First-principles data

PBE predicts that InBPSb (Pmm2) has an E_form of 0.17 eV/atom.
PBE gives CoNi3B2 (Fmm2) (-1.5% uniaxial strain along [001]) a net spin moment of 0.15 μB/atom.
r2SCAN predicts that SnGe₃Se₂Te₂ (Pm) has a computed lowest direct bandgap of 0.745 eV.
MACE-MPA-0 (machine-learned potential) gives Mg₃PbS₄ (R3m) (under 3 GPa pressure) a volume per atom of 24.5 A^3/atom.
TPSS gives NiFeB₂ (Amm2) an average DOS within approximately ±0.2 eV of the Fermi level of 0.312 states/eV per atom, an average vF of 4.125 10⁵ m/s, a spin polarisation near the Fermi level of 19.39 % and a max. atomic spin moment ms of 1.246 Bohr magnetons.
PBE gives CsCl-type RhAl (remark: doubtful) an average DOS within approximately ±0.2 eV of the Fermi level of 0.279 states/eV per atom.
MACE-MPA-0 (machine-learned potential) predicts that CaNiO2 (R-3m) has a volume per atom of 11.5 A^3/atom.
PW91 gives bismuth-I (remark: doubtful: it includes the strain energy of another functional's geometry) a relative total energy (Pm3̄m phase taken as zero) of -55.91 meV per atom.
WC predicts that NbO2 (C2/m) (+2.4% biaxial strain in the (100) plane, other dimensions held) has an average DOS within approximately ±0.4 eV of the Fermi level of 0.327 states/eV per atom.
PBEsol gives SnZn₄SiO₈ (I4̄) ((110) plane strained biaxially by -1.5%, remaining dimensions unchanged) a mean nearest-neighbor separation of 1.826 angstrom, a min. Zn–1NN distance of 1.918 angstrom and a distance from zinc to the furthest atom in its first coordination sphere of 1.978 angstrom.
PBEsol gives Ga₂TaScAs₂ (F222) ((100) plane strained biaxially by +1.5%, remaining dimensions unchanged) a mean nearest-neighbor separation of 2.700 angstrom, a min. Ta–1NN distance of 2.729 angstrom and a distance from tantalum to the furthest atom in its first coordination sphere of 2.964 angstrom.
PBE gives ZrRe2O8 (P-3m1) (remark: doubtful: it includes the strain energy of another functional's geometry) an E_form of -2.03 eV/atom.
SevenNet-l3i5 (machine-learned potential) gives Ga₃In₂P₅ (C2) an incompressibility of 63 GPa.
GW (G0W0 from PBE) predicts that 3C-silicon carbide (F4̄3m) ((111) plane strained biaxially by -1%) has a computed VBM–CBM gap of 2.09 eV. As measured, unstrained SiC (3C, F-43m) has a band gap of 2.4 eV (indirect).
MS2 predicts that V₂OTeI₂ (P4mm) (under 4 GPa pressure) has a computed VBM–CBM gap of 0.00 eV.
r2SCAN+rVV10 gives cubic K2SeBr6 (Fm-3m) (remark: doubtful: it includes the strain energy of another functional's geometry) an E_form of -1.20 eV/atom.
rigid-ion Morse (force field) gives Ti₂CaSrO₆ (P4/mmm) (under 8 GPa pressure) a volume per atom of 11.3 A^3/atom.
MACE-MPA-0 (machine-learned potential) gives Mg2Zn3O5 (Imm2) (+0.5% biaxial strain in the (001) plane) a volume per atom of 12.4 A^3/atom.
PBE+U gives Co₃Rb₂O₄ (C2/c) a volume per atom of 16.0 A^3/atom.
LAK gives GeZrO₄ (Cmmm) (remark: doubtful: it includes the strain energy of another functional's geometry) an E_form of -2.76 eV/atom.
PET-OMat-S (machine-learned potential) predicts that AlFe₂B₂ (Cmmm) has a volume per atom of 9.0 A^3/atom. Experiment gives AlFe2B2 (Cmmm) a volume of 9.28 Å³/atom (diffraction).
PET-OMat-S (machine-learned potential) predicts that calcite-type AlBO3 (R-3c) (+1.5% biaxial strain in the (0001) plane) has a volume per atom of 8.3 A^3/atom. When unstrained AlBO3 (R-3c) is measured, the volume is 7.91 Å³/atom (diffraction).
PBEsol predicts that Zn₆SSe₃Te₂ (P3m1) has a volume per atom of 23.7 A^3/atom.
rev-vdW-DF2 predicts that platinum ditelluride (P3̄m1) ((101̄0) plane strained biaxially by +2%, remaining dimensions unchanged) (remark: doubtful) has an average vF of 4.832 10⁵ m/s.